Simulation summary

Compound	Space group	Functional	Remark	Result	observed
SbCl₅·H₂O	P1	optB86b-vdW	-	ρ_calc 2.63 g/cm^3	-
VO2(M2)	C2/m	r2SCAN+U	the magnetic order is undecided	maximum magnetic moment on an individual atom 0.85 μ_B; magnetisation μ_0M 0.39 T; energy by which FM order is favored over the best competing order 0.0 meV per magnetic atom	-
F₆NaV	R-3	r²SCAN	-	E_form -2.99 eV/atom	-
C₄FeGd₂Mn	P-4m2	r²SCAN	-	E_form -0.18 eV/atom	-
LuMnRh₂	Fm-3m	r²SCAN	-	E_form -0.72 eV/atom	-
Br₆LaRb₃	R3	r2SCAN0	-	theoretical E_g 6.80 eV	-
RuP	Pnma	PBE	-	E_form -0.57 eV/atom	-
Ba2Mn2PdSb4	P4mm	r²SCAN	-	magnetic moment 0.00 μB per atom	-
rock-salt InAs	Fm-3m	PBE	-	E_form -0.04 eV/atom	InAs (F-43m): formation enthalpy -58.6 kJ/mol (298 K)
LiO₂V	P6₃/mmc	HSE06	-	theoretical minimum vertical gap between the valence and conduction bands 2.08 eV	-
CrIn₂Te₄	I4/m	r²SCAN	-	volume per atom 35.0 Å3/atom	-
Rb₂S₇Sb₄	P2₁/c	r2SCAN+rVV10	-	ρ_calc 4.00 g/cm^3; formation energy ΔE_cp relative to the most competing phases 6 meV per atom; E_coh 3.31 eV/atom	-
spinel magnesium chromite	-	r²SCAN	-	volume per atom 10.3 Å3/atom	volume 10.33 Å³/atom (diffraction)
AuGaMg	P-62m	r²SCAN	-	shear modulus G 33.7 GPa; elastic modulus 89 GPa	-
B₄CGd₂	Immm	r²SCAN	-	magnetic moment 0.00 μB per atom	-
CI₂Lu₂	R-3m	r2SCAN+rVV10	-	volume per atom 25.2 Å3/atom	-
YPaO4	P4/mmm	DD-r2SCANH with spin-orbit coupling	-	DD-r²SCANH direct–fundamental gap difference E_g,dir − E_g 0.27 eV	-
Zn2P2Se6	R-3	vdW-DF-cx	-	volume per atom 22.4 Å3/atom	-
manganese selenite	P2₁/c	r2SCAN+U	-	ρ_calc 4.03 g/cm^3; formation energy ΔE_cp relative to the most competing phases 6 meV per atom	-
Cu₂Mg₂Pd₃Pt	I-4m2	r²SCAN	-	E_form -0.50 eV/atom	-
BiF₆Li₃	P6₃/m	a learned potential, on a structure that the potential relaxed and DFT didn't	-	volume after relaxation with a machine-learning interatomic potential instead of DFT 11.88 Å3/atom; energy of formation ΔE_f from a machine-learned interatomic potential at the geometry optimized with that potential rather than DFT -2.806 eV/atom; MLIP energy above competing phases (MLIP-relaxed structure, no DFT relaxation) 76 meV per atom	-
B₂CaO₆V	R-3	the learned potential PET-OMATPES, at its own relaxed structure and not DFT's	-	MLIP equilibrium volume V_0 10.26 Å3/atom; formation energy after relaxation with a machine-learned potential only -2.782 eV/atom; energy above the hull after geometry optimization with a machine-learning force field alone 43 meV per atom	-
GdKS₆Zr₄	P-3m1	r²SCAN	-	shear modulus G 44 GPa; elastic modulus 112 GPa	-
BrClI₆	P1	HSE06+D3	-	E_form -0.03 eV/atom	-
CdCoF6	R-3	r2SCAN+U	-	volume per atom 12.5 Å3/atom	-
molybdenum difluoride dioxide	Fmm2	r2SCAN+rVV10	-	volume per atom 12.6 Å3/atom	-
AsAt₃Cd₂Hg	Pmm2	r2SCAN+rVV10	-	volume per atom 38.4 Å3/atom	-
Ca₃FeO₆Rh	R-3c	r2SCAN with spin-orbit coupling, self-consistent	-	self-consistent r2SCAN magnetocrystalline anisotropy constant K 0.55 MJ/m³; MAE per magnetic atom (r2SCAN, self-consistent) 0.444 meV	-
CdFeMo₂O₈	I-4	r²SCAN	-	maximum magnetic moment on an individual atom 3.55 μ_B; magnetisation μ_0M 0.00 T	-
I₂NU	Immm	r2SCAN+rVV10	-	volume per atom 32.4 Å3/atom	-
Fe₃Mn₄Rh₂	P-3m1	r²SCAN	-	maximum magnetic moment on an individual atom 3.66 μ_B; magnetisation μ_0M 0.28 T; abs(P(E_F)) 18 %; energy by which FM order is favored over the best competing order -159 meV per magnetic atom	-
As₂MnO₆	P-31m	r2SCAN+U	-	E_form -1.64 eV/atom	-